Formula  Space group  Case  Functional  Remark  Result  experiment
Mn2NiMoO6  R3  at 6 GPa  SOGGA11  -  net spin moment 0.77 μB per atom  -
hexagonal CaCdPH  P6$_{3}$mc  (0001) biaxial strain, ε = +2%  r2SCAN  -  mean atomic volume 19.5 Å3/atom  -
monoclinic C$_{5}$H$_{4}$O$_{3}$  P2$_{1}$/c  pressure: 6 GPa  r2SCAN+D3(BJ)  -  m$_{e}$* 2.24 m₀  -
tetragonal Pd$_{5}$CdSb  P4/mmm  -  BEEF-vdW  -  DOS near E$_{F}$ (about ±0.2 eV) 0.342 states/eV per atom  -
trigonal Hg$_{2}$MgSSe$_{2}$  P-3m1  in the Cd$_{2}$MgSSe$_{2}$ lattice  HSE06  -  theoretical bandgap 0.00 eV  -
triclinic C$_{9}$H$_{5}$N  P-1  pressure: 0.5 GPa  r2SCAN+D3(BJ)  -  mean atomic volume 10.4 Å3/atom  C9H5N (P-1) at ambient pressure: volume 11.28 Å³/atom (120 K, diffraction)
Sn2CoNi9  P4/mmm  -  r2SCAN  -  spin polarization around the Fermi energy -53.16 %; highest spin moment of any atom 2.161 μB  -
YF3  Pmmn  -  mTASK  doubtful  reciprocal of the direction-averaged inverse hole effective mass 1.777 m₀  -
trigonal Mg$_{4}$Nb$_{2}$O$_{9}$  P321  ordered, space group P321, 8% unlike pairs  MACE-MPA-0 (machine-learned potential)  -  ΔH$_{f}$ -2.73 eV per atom  Mg4Nb2O9 (P-3c1): formation enthalpy -4424 kJ/mol (powder, DSC heat of reaction of MgO with Nb2O5)
tetragonal K$_{2}$SnBr$_{6}$  I4/m  -  r2SCAN  -  median optical transition energy 8.103 eV  -
tetragonal CuSnSb$_{2}$  I-42d  (001) biaxial strain, ε = -1.5%  SevenNet-l3i5 (machine-learned potential)  -  energy relative to the unstrained structure 1.611 meV atom⁻¹; mean in-plane normal stress in the tension-positive convention -0.583 GPa  -
tetragonal Y$_{2}$CoGa$_{8}$  P4/mmm  -  MACE-MPA-0 (machine-learned potential)  -  ΔH$_{f}$ -0.50 eV per atom  -
orthorhombic CaMg  Pnma  -  r2SCAN+D4  -  DOS near E$_{F}$ (about ±0.2 eV) 0.508 states/eV per atom  -
monoclinic La$_{3}$Al$_{15}$Zr$_{5}$O$_{37}$  Cc  in the La$_{3}$Al$_{15}$Ti$_{5}$O$_{37}$ lattice  HSE06  doubtful: the cells may differ in a second way, such as a distortion that only some of them made, so their differences needn't come from the stated change  theoretical direct gap E$_{g}$,dir 5.422 eV  -
triclinic C$_{24}$H$_{18}$N$_{6}$  P-1  (010) biaxial strain, ε = -1.2%  r2SCAN+rVV10  -  theoretical bandgap 0.25 eV  -
Ti2CrCoPt2Al2  P4mm  -  PBEsol  -  mean atomic volume 13.6 Å3/atom  -
Li2BaGeO4  I-42m  -  HLE16  -  average high-frequency dielectric constant 2.870; directionally averaged long-wavelength refractive index 1.694; birefringence (n$_{e}$ − n$_{o}$) 0.019  -
Mn2CuAl5  Amm2  -  LDA  doubtful: it includes the strain energy of another functional's geometry  ΔH$_{f}$ -0.16 eV per atom  -
monoclinic V$_{4}$S$_{2}$Te$_{3}$Se$_{3}$  Pm  -  HSE06  -  DOS near E$_{F}$ (about ±0.4 eV) 0.121 states/eV per atom; spin polarization around the Fermi energy 34.23 %; highest spin moment of any atom 1.377 μB  -
cubic CaIn$_{5}$O$_{8}$  F-43m  -  HSE06  -  DOS near E$_{F}$ (about ±0.4 eV) 0.077 states/eV per atom  -
tetragonal Pt$_{2}$Ni$_{2}$CuRu$_{3}$  I4mm  -  HSE06  -  mean atomic volume 12.9 Å3/atom  -
orthorhombic Fe$_{3}$Ni  Cmmm  -  r2SCAN  -  ΔH$_{f}$ -0.03 eV per atom  -
orthorhombic LiMnSbO  Pmma  in the LiMnAsO lattice  HSE06  -  theoretical bandgap 0.00 eV  -
rhombohedral Sn$_{4}$Ge$_{5}$Si$_{5}$  R3m  (0001) biaxial strain, ε = -1%  rSCAN  -  theoretical bandgap 0.00 eV  -
Pt6Zn3Al2Ga  Cmmm  -  PBEsol  -  softest optical mode frequency at q = 0 (negative if unstable) 53.86 cm⁻¹  -
rhombohedral CaGe$_{2}$P$_{2}$  R-3m  (0001) biaxial strain, ε = -1.6%  HSE06  -  DOS near E$_{F}$ (about ±0.2 eV) 0.063 states/eV per atom  -
tetragonal ordered InSb$_{0.2}$As$_{0.8}$  I4/mmm  pressure: 1 GPa  r2SCAN  -  DOS near E$_{F}$ (about ±0.2 eV) 0.500 states/eV per atom  -
C8H8Br4  P21/c  at 1 GPa  HSE06+D3(BJ)  -  mean atomic volume 12.2 Å3/atom  C8H8Br4 (P21/c) at ambient pressure: volume 13.40 Å³/atom (173 K, diffraction)
α-As$_{2}$Te$_{3}$  C2/m  -  r2SCAN+rVV10  -  theoretical direct gap E$_{g}$,dir 0.621 eV  band gap 1.0 eV (monoclinic, 0 K)
tetragonal SrAg$_{2}$SnSe$_{4}$  I-42m  -  PET-OMat-S (machine-learned potential)  -  softest optical mode frequency at q = 0 (negative if unstable) -40.25 cm⁻¹  -
monoclinic SrSn$_{2}$  C2/m  -  r2SCAN  -  mean atomic volume 33.2 Å3/atom  -
rhombohedral PbSnO$_{3}$  R-3  -  PBEsol  -  arithmetic mean of the Voigt and Reuss shear moduli 23.60 GPa; VRH Young's modulus 59.12 GPa; C$_{11}$ 154.5 GPa; C$_{12}$ 64.92 GPa; C$_{13}$ 24.67 GPa  -